Within LDA, Al$_{5}$Se$_{8}$ in F$\bar{4}$3m is found to have a DOS within ~0.4 eV of E$_{F}$ of 0.443 states/eV per atom.
A tungsten-for-niobium substitution in TiV$_{2}$NbO$_{8}$ in Cmm2 (1 of 4 replaced) was studied in HSE06, where its DOS within ~0.4 eV of E$_{F}$ equals 0.000 states/eV per atom, its net spin magnetisation per cell equals 13 μB and its maximum spin magnetic moment on a single atom equals 1.629 μB.
Within SevenNet-l3i5+D3(BJ) (machine-learned potential), a lead-for-tin substitution in Sr$_{2}$SnO$_{4}$ in P4$_{2}$/ncm (1 of 4 replaced) is found to have a ΔE$_{sub}$ of 2.88 eV.
Within HSE06, a lead-for-hafnium substitution (site 2 of 2) in Hf$_{3}$Ti$_{2}$N$_{5}$ in I4/mmm (1 of 15 replaced) is found to have a DOS within ~0.4 eV of E$_{F}$ of 0.307 states/eV per atom.
Mg$_{6}$NiO$_{8}$ in Fm$\bar{3}$m was studied in HSE06, where its calculated electronic gap between occupied and empty levels equals 3.196 eV.
A neutral chromium-on-iridium antisite in CrIrAl$_{2}$ in Fm$\bar{3}$m (32-atom supercell, elemental reference states) was studied in SevenNet-l3i5 (machine-learned potential), where its energy of formation equals 2.49 eV.
A neutral vacancy on the barium sublattice (18-fold site) in Ba$_{3}$Hg$_{10}$In in C2/m (28-atom supercell, elemental reference states) was studied in PBEsol, where its energy of formation equals 2.64 eV.
A neutral vacancy on the germanium sublattice (site 6 of 8) in TaMo$_{2}$RuGe$_{8}$ in Pm (periodic cell with 24 atoms) was studied in HSE06, where its DOS within ~0.4 eV of E$_{F}$ equals 0.302 states/eV per atom.
A (11$\bar{2}$0) thin film of SrAu$_{2}$Ga$_{2}$Sn (t ≈ 9 Å, outermost Au atoms replaced with Ag) was studied in r2SCAN, where its E$_{vac}$ − E$_{F}$ equals 3.74 eV.
A (10$\bar{1}$0) thin film of Mg$_{3}$Ir$_{2}$PdIn$_{3}$ (approximately 13 Å thick, indexed in the unit cell of the ordered structure) was studied in SOGGA, where its E$_{vac}$ − E$_{F}$ equals 4.13 eV.
Within PBEsol, Nb4Ru8Li3In in Pm-3m is found to have a DOS within ~0.4 eV of E$_{F}$ of 0.809 states/eV per atom and an E$_{mix}$ (ref. NbRu$_{2}$Li and NbRu$_{2}$In, both Fm$\bar{3}$m) of 28.46 meV atom⁻¹.
A chlorine-for-oxygen substitution (site 1 of 3) in RuO$_{2}$ in C2/m (1 of 24 replaced) was studied in HSE06 (remark: doubtful: the cell isn't fully relaxed), where its ΔE$_{sub}$ equals 1.64 eV.
Pd$_{9}$ZnBi$_{2}$ in P4/mmm was studied in LDA, where its E$_{f}$ equals -0.29 eV atom⁻¹.
A neutral boron-on-cobalt antisite in La$_{2}$Rh$_{3}$Co$_{2}$B$_{4}$ in Fmmm (periodic cell with 33 atoms) was studied in HSE06, where its DOS within ~0.4 eV of E$_{F}$ equals 0.245 states/eV per atom.
Cu$_{2}$AlBS$_{4}$ in C2 was studied in PBEsol, where its strong-absorption edge at α = 10 × 10⁴ cm⁻¹ equals 2.889 eV, its spectral reflectance at 589 nm equals 27.03 %, its n(589 nm) equals 3.166, its Im(ñ) at 589 nm equals 0.017, its n(193 nm) equals 2.926 and its Im(ñ) at 193 nm equals 1.539.
Al substituting for In (next to 1 P and 3 Sb) in InGaPSb in Cm (1 in 9) was studied in r2SCAN, where its a equals 14.01 Å, its lattice constant b equals 4.236 Å, its c-axis length equals 12.02 Å, its average bond length at the dopant site (4 nearest neighbors) equals 2.568 Å and its relative change in volume per atom equals -1.106 %.
Within PBEsol, Ge substituting for As (site 1 of 2) in Ba8AgAs5 in I-4 (5% Ge) is found to have a net spin magnetisation per cell of 1 μB.
Within HSE12, the (110) surface of Pb2SeTe in P2/m (3.8 Å film) is found to have a calculated direct band gap of 1.194 eV. In experiments on bulk PbSe0.5Te0.5 (alloy, Fm-3m), the band gap is 0.3 eV (300 K, optical gap).
TiNiC in P$\bar{6}$2m was studied in PBEsol (remark: doubtful: the average over energy may be far from the value at the Fermi level itself, and can even change the other way), where its DOS within ~0.4 eV of E$_{F}$ equals 0.517 states/eV per atom.
The (1 1 0) surface of ThSi2-type YSi$_{2}$ in I4$_{1}$/amd (8.3 Å thick layer) was studied in HSE06, where its E$_{vac}$ − E$_{F}$ equals 3.85 eV. In the lab, YSi2 (phase not stated) shows a work function of 3.48 eV (thermionic emission).
Within r2SCAN+rVV10, α-Ga$_{2}$O$_{3}$ in R$\bar{3}$c is found to have an E$_{f}$ of -2.14 eV atom⁻¹. As measured, Ga2O3 (C2/m) has a formation enthalpy of -1089 kJ/mol (298.15 K).
The (10$\bar{1}$0) surface of TiNi$_{2}$ in P6$_{3}$/mmc (12.2 Å thick layer) was studied in HSE03 (remark: doubtful: it includes the strain energy of another functional's geometry), where its surface energy σ equals 2.25 J m⁻².
An aluminum-for-magnesium substitution in BaMg$_{2}$Sb$_{2}$ in I4/mmm (1 of 18 replaced) was studied in PBEsol, where its calculated electronic gap between occupied and empty levels equals 0.000 eV and its calculated maximum bandgap in the neighbourhood of the Fermi energy equals 0.241 eV.
Within HSE06, AgSbH$_{6}$ in Fm$\bar{3}$m is found to have a calculated band gap of 0.00 eV.
Th$_{4}$PNAs$_{2}$O$_{2}$ in Pm was studied in r2SCAN (remark: doubtful: this method may have relaxed the cell to another structure than the given one), where its electron effective mass m* equals 1.81 m_e.
The (0 1 0) surface of YScO$_{4}$ in Cm (5.3 Å thick layer) was studied in HSE06, where its calculated direct band gap equals 3.608 eV.
Within HSE06, a sulfur-for-oxygen substitution (next to 1 Hf and 1 Zr) in Ba$_{3}$Hf$_{2}$ZrO$_{9}$ in P$\bar{3}$m1 (1 of 18 replaced) (remark: doubtful: it includes the strain energy of another functional's geometry) is found to have a ΔE$_{sub}$ of 3.56 eV.
SrPd$_{4}$Bi$_{2}$ in I4/mcm was studied in r2SCAN, where its DOS within ~0.4 eV of E$_{F}$ equals 0.495 states/eV per atom.
Within r2SCAN+SOC, a neutral H interstitial in Ba5Sr4 in I4/mmm (27-atom cell, Ba-rich) (remark: doubtful: it includes the strain energy of another functional's geometry) is found to have an energy of formation of -0.81 eV.
Within r2SCAN, a neutral nickel-on-tungsten antisite in Ti$_{2}$WNi in Fm$\bar{3}$m (periodic cell with 32 atoms) is found to have a DOS within ~0.4 eV of E$_{F}$ of 0.730 states/eV per atom.
YZn2Ge2 in Cmcm was studied in PET-OMat-S (machine-learned potential), where its average volume per atom equals 18.6 Å^3/atom.
A potassium-for-rubidium substitution in RbHS in R3m (1 of 12 replaced) was studied in PBEsol, where its ΔE$_{sub}$ equals 0.01 eV.